At the a hydrogen-like model (on r²SCAN+rVV10's band mass) level, an Ag_i center in ordered Bi2Se0.5S2.5 (C2/m) (remark: a hydrogen-like estimate) shows an E_C − E_D of 0.00 eV.
According to HSE06, Pb2Rb2Te3 (C2/c) has a calculated E_g (direct) of 1.14 eV and a calculated E_g^SOC of 0.60 eV.
At the r2SCAN level, Fe8Mn (I4/mmm) shows a lowest antisite pair formation energy of -0.18 eV.
According to r2SCAN, ReNbSi(1 1 0) (Ima2) has a surface energy of 2.7 J m-2.
At the r2SCAN level, IrCrO4(0 1 0) (Cmmm) shows a workfunction of 6.2 eV.
At the PBEsol level, Zn3Hf3N (Fd-3m) shows a shear modulus of 91 GPa and a Young's modulus E of 227 GPa.
In the lab, AgAlS2 (I-42d) shows a band gap of 3.19 eV (the energy of the direct band-edge exciton, at 300 K, by thermoreflectance spectroscopy, on a single crystal). At the HSE06 level, chalcopyrite silver aluminum sulfide shows a calculated band gap of 3.2 eV.
According to r2SCAN, Ga8Pd16NbZr7 (Fm-3m) has a calculated band gap of 0.0 eV.
At the r²SCAN+rVV10 level, Sc3YO6 (P2_1/m) shows a mean atomic volume of 11 Å^3/atom.
According to r2SCAN, Li4F3 (P4/nmm) has a shear modulus of 25 GPa and a Young's modulus E of 62 GPa.
According to the study of doping limits (r²SCAN+rVV10, against HSE06's band edges), ordered CdTe0.2S0.8 (I-4m2) has an n-type doping limit below the CBM of -0.50 eV, a p-type doping limit above the VBM of -0.23 eV and a larger of the doping-limit offsets E_C − E_lim(n) and E_lim(p) − E_V of -0.23 eV.
According to r²SCANh, Cu16CaBa7O16 (I-42m) has a calculated band gap of 2.4 eV.
According to HSE06, CuCdAlS3 (C222) has a magnetic moment of 0.0 μ_B/atom.
According to r²SCAN+rVV10, the (101) surface of ZrTi4Be5 (P4/mmm) has a surface energy of 2.8 J m-2.
At the r2SCAN level, Zr3YN4 (Cmmm) shows a theoretical density of 6.91 g/cm^3, an E_hull (compound itself excluded from the hull) of 22 meV per atom, a cohesion energy of 6.98 eV atom⁻¹ and an electronic density of states at the Fermi level N(E_F) of 0.29 per eV per atom.
At the HSE06 level, KAs4O6N3 (P6/mmm) shows a magnetic moment of 0.0 μ_B/atom.
According to r²SCANh, BST50 (P4/mmm) has a formation energy of -3.5 eV atom⁻¹.
At the r²SCAN+U+rVV10 level, CuVP2O8(0 1 -1) (P-1) shows a surface energy of 1.0 J m-2.
According to r2SCAN, Zr6CO (R32) has a shear modulus of 60 GPa and a Young's modulus E of 155 GPa.
At the HSE06 level, BiYTe3 (R3m) shows a calculated E_g (direct) of 1.41 eV and a calculated E_g^SOC of 0.13 eV.
At the r2SCAN level, Ti7Li5O16 (Pnnm) shows a theoretical density of 3.56 g/cm^3, an E_hull (compound itself excluded from the hull) of -1 meV per atom and a cohesion energy of 6.15 eV atom⁻¹.
According to PBEsol, CaTh31 (Pm-3m) has a formation energy of 0.0 eV atom⁻¹.
At the r2SCAN level, In2S5 (P2_1/c) shows a theoretical density of 3.24 g/cm^3, an E_hull (compound itself excluded from the hull) of 150 meV per atom and a cohesion energy of 3.19 eV atom⁻¹.
According to G0W0@r²SCAN, ordered Hg0.25Zn0.75S (Pmn2_1) has a calculated E_g^G₀W₀ of 2.70 eV.